| Compound | Symmetry | System | lab value | Method | Average volume per atom [Å^3/atom] |
|---|---|---|---|---|---|
| NbAl4 | R-3m | - | - | HSE06 | 17 |
| HgPb3S2Te2 | Cm | - | - | PBEsol | 32 |
| fcc Pt | - | - | volume = 15.08 Å³/atom (diffraction) | GFN1-xTB (tight binding) | 17 |
| calcium beryllium silicide CaBeSi | F-43m | - | - | r²SCAN | 21 |
| InAl5PAs5 | Pmm2 | at 2 GPa | - | PBEsol | 23 |
| cobalt indium carbide Co3InC | Pm-3m | - | - | AM05 | 11 |
| FrCs3At4 | Im-3m | - | - | r2SCANh | 53 |
| barium vanadium oxide BaV2O6 | Pbam | - | - | AM05 | 13 |
| KGeSb | R3m | - | - | SG4 | 31 |
| K3F2Br | Immm | +3% uniaxial strain along [100] | - | SG4 | 26 |
| barium lead sulfide BaPbS2 | Pm | - | - | WC | 29 |
| VTaGe4 | C2/m | at 10 GPa | - | PET-MAD-S 1.6 (machine-learned potential) | 14 |
| CaMg2Sb2 | P-3m1 | at 8 GPa | CaMg2Sb2 (P-3m1) at ambient pressure: volume = 28.51 Å³/atom (diffraction) | LDA | 23 |
| Pb2CdSnSe4 | P2/m | - | - | rVV10 | 28 |
| Co3InAl2 | P4/mmm | - | - | PBEsol | 12 |
| CaZrIr2 | P4/mmm | - | - | MACE-MPA-0 (machine-learned potential) | 19 |